First-principles data

| Formula | Space group | expt. | Functional | Cell volume per atom [Å³ per atom] |
|---|---|---|---|---|
| Na2SiO3 | Cmc21 | volume = 12.58 Å³/atom (diffraction) | hybrid DFT (HSE06) | 12.9 |
| Ti8C2N5 | P41212, No. 92 | - | DFT (r2SCAN) | 10.3 |
| Na4BaSrO4 | P-3m1, No. 164 | - | DFT (r2SCAN) | 15.9 |
| Na2CeHgF8 | P4/nmm, No. 129 | - | DFT (r2SCAN) | 13.7 |
| Ta3Ni2Si | Fd-3m | - | DFT (r2SCAN) | 14.3 |
| Mg10Ni3O16 | C2/m, No. 12 | - | hybrid DFT (HSE06) | 9.8 |
| ilmenite NaBiO3 | R-3 | volume = 14.30 Å³/atom (diffraction) | DFT (r2SCAN) | 14.3 |
| Cs2LiAlCl6 | Fm-3m, No. 225 | - | DFT (r2SCAN) | 25.7 |
| CuZn4S4Cl | P213 | - | DFT (r2SCAN) | 19.8 |
| Ba2Ge5Si3O18 | P-6, No. 174 | - | hybrid DFT (HSE06) | 13.5 |
| (NH4)3LiSn4F12 | P1 | - | HSEsol | 12.4 |
| GaAl3N4 | Pmn21 | - | DFT (r2SCAN) | 10.6 |
| sodalite-type Sr4Al6O12S | - | - | r2SCAN+rVV10 | 17.2 |
| AcMgFe7Sc15S32 | R3m, No. 160 | - | DFT (r2SCAN) | 21.2 |
| Rb2TiO3 (rubidium metatitanate) | Cmcm, No. 63 | - | DFT (r2SCAN) | 20.9 |
| D024 TiPd3 | - | TiPd3 (Pm-3m): volume = 13.94 Å³/atom (diffraction) | DFT (r2SCAN) | 14.8 |
| CdPt2Ru3O12 | Cmmm, No. 65 | - | DFT (r2SCAN) | 11.1 |
| ThZrO4 | P21, No. 4 | - | DFT (r2SCAN) | 13.2 |
| NaAc3GeTe3 | I4132, No. 214 | - | r2SCAN+rVV10 | 36.3 |
| Be3TaN3 | P63/mmc, No. 194 | - | DFT (r2SCAN) | 7.9 |
| TiVC | R-3m | - | DFT (r2SCAN) | 11.9 |
| LaCuAsO | P4/nmm | - | DFT (r2SCAN) | 17.9 |
| Cd3Zn7Cl16 | P-1 | - | r2SCAN+rVV10 | 24.2 |
| Cs3Al2H3F6 | P63/mmc, No. 194 | - | r2SCAN+rVV10 | 18.0 |
| ordered In0.5Ga0.5P | P-42c, No. 112 | - | DFT (r2SCAN) | 22.9 |
| LuZnGaO4 | P4122 | - | hybrid DFT (HSE06) | 11.8 |
| CoRuAs2 | Pmn21 | - | DFT (r2SCAN) | 14.4 |
| ZrRuPo | F-43m | - | DFT (r2SCAN) | 22.1 |
| Li2HfN2 | P-3m1 | - | DFT (r2SCAN) | 9.9 |
| K2Sc9Te10 | P-3m1, No. 164 | - | r2SCAN+rVV10 | 28.0 |
| Fe5Sn2B | I4/mcm, No. 140 | - | DFT (r2SCAN) | 13.7 |
| HfSi2O6 | C2/c | - | DFT (r2SCAN) | 12.7 |